Sc2AlN3 (P-3m1) / PET-OMat-S (machine-learned potential) / cell volume per atom: 10.5 A^3/atom
A15 V3Sn / GGA-PBEsol / cell volume per atom: 14.7 A^3/atom [experimental value: volume 15.39 Å³/atom (diffraction)]
rock-salt lithium chloride (Fm-3m) / WC / cell volume per atom: 16.4 A^3/atom [experimental value: volume 17.00 Å³/atom (diffraction)]
perovskite KMgF3 (Pm-3m), +1.6% biaxial strain in the (001) plane / WC / cell volume per atom: 13.0 A^3/atom [experimental value: unstrained KMgF3 (Pm-3m): volume 12.67 Å³/atom (diffraction)]
Ga2InN3 (I-4m2) / r²SCAN / cell volume per atom: 12.7 A^3/atom
ordered Ge0.5Si0.5C (P-4m2) / r²SCAN / cell volume per atom: 11.1 A^3/atom
lanthanum chloride (LaCl3) (Fm-3m) / PET-OMat-S (machine-learned potential) / cell volume per atom: 22.6 A^3/atom
lanthanum hexaboride (LaB6) (Pm-3m), under biaxial strain of -1.6% in the (001) plane / GGA-PBE / cell volume per atom: 9.9 A^3/atom [experimental value: unstrained LaB6 (Pm-3m): volume 10.26 Å³/atom (diffraction)]